* MnFePd6 in No. 123: DFT-PBEsol density 10.97 g/cm^3, ⟨dNN⟩ 2.702 angstrom, unit-cell parameter a 3.842 angstrom, cell length c 7.681 angstrom, ⟨dNN⟩ (Pd site, 12-fold coordination) 2.717 angstrom
* In2Al2P3As in R3m, -3.6% biaxial strain in the (0001) plane, other dimensions held: SevenNet-0 (machine-learned potential) energy relative to the unstrained structure 32.05 meV/atom, mean in-plane stress (negative in compression) -6.278 GPa
* FePb2TaO6 in Pmma: DFT (LDA) (remark: not the ground state; doubtful: it includes the strain energy of another functional's geometry) configurational energy (C2/m ordering taken as zero) 4.939 meV/atom
* SrYGaO4 in No. 107, under 16 GPa: DFT (LDA) computed smallest direct gap 4.150 eV
* Ca4Bi2O in No. 139, -1.5% strain applied along the [001] axis: PBE0@PBE computed smallest direct gap 2.586 eV
* AuAg3 in No. 194: PBE+D4 (remark: doubtful) electronic density of states near the Fermi level (within about 0.2 eV) 0.305 states/eV per atom
* Sn2GeSi in No. 115, -1.5% biaxial strain parallel to (001), zero out-of-plane strain: DFT-PBEsol ⟨dNN⟩ 2.587 angstrom, shortest Si nearest-neighbour distance 2.580 angstrom, longest Si bond length in the first coordination shell 2.580 angstrom
* NbS2, sheet, +1% biaxial strain in its plane: DFT-PBEsol lowest ω_opt(Γ) (< 0 if imaginary) 211.5 cm⁻¹
* WS3 in No. 191: PET-OMat-S (machine-learned potential) (remark: doubtful: it includes the strain energy of another functional's geometry) ΔHf -0.04 eV per atom
* Ga3Al2P5 in No. 119, in the Ga3Al2As5 lattice: DFT-PBE (remark: without LO-TO splitting) ω_max(Γ) 391 cm⁻¹
* BaCd2Sb2 in No. 164: PET-OMat-S (machine-learned potential) V/N 33.7 Å^3/atom
* cubic perovskite KCrF3: PET-OMat-S (machine-learned potential) V/N 15.2 Å^3/atom; vs observed: KCrF3 (I4/mcm): volume = 14.69 Å³/atom (diffraction)
* beta-Li3AsO4, +1% biaxial strain parallel to (001): r2SCAN+D4 computed band gap 4.73 eV
* Au2GeS3 in No. 44: SCAN V/N 22.5 Å^3/atom
* In2Bi in No. 194: DFT-PBEsol V/N 27.8 Å^3/atom
* Ag5CuBi2 in No. 25: DFT (LDA) (remark: doubtful: it includes the strain energy of another functional's geometry) ΔHf 0.16 eV per atom
* Ge3Si in No. 115, +0.75% strain applied along the [100] axis: Tersoff (force field) V/N 22.0 Å^3/atom
* cubic AlP, -3% strain applied along the [110] axis: HSEsol computed smallest direct gap 3.970 eV; vs observed: unstrained AlP (F-43m): smallest direct gap = 3.6 eV (298 K)
* Cu2CoSnSe4 in No. 42, +1.5% strain applied along the [001] axis: DFT (LDA) electronic density of states near the Fermi level (within about 0.4 eV) 0.549 states/eV per atom, max. atomic spin moment ms 1.731 Bohr magnetons
* CsBiO2 in No. 15, in the RbBiO2 lattice: PBEsol0 computed band gap 3.87 eV
* CSi7 in No. 38, -1.2% biaxial strain parallel to (100): LAK computed band gap 0.00 eV
* PbFe2SnO6 in No. 123, under 6 GPa: DFT-PBEsol V/N 10.6 Å^3/atom
* CaWO3 in Pm-3m, at 6 GPa: DFT (LDA) electronic density of states near the Fermi level (within about 0.2 eV) 0.315 states/eV per atom
* GeSi2N4 in No. 9, +0.5% strain applied along the [010] axis: GFN1-xTB (tight binding) energy relative to the unstrained structure 0.198 meV/atom, uniaxial stress (tension positive) 1.168 GPa